formula	space group	experiment	functional	ΔH_f [eV atom⁻¹]
PbSr2O4	No. 55	formation enthalpy -1565 kJ/mol (powder, 298.15 K, isoperibol solution calorimetry in 6M HCl)	r²SCAN	-2.27
ordered CdSe0.5S0.5	No. 115	-	HSE06+D3	-0.71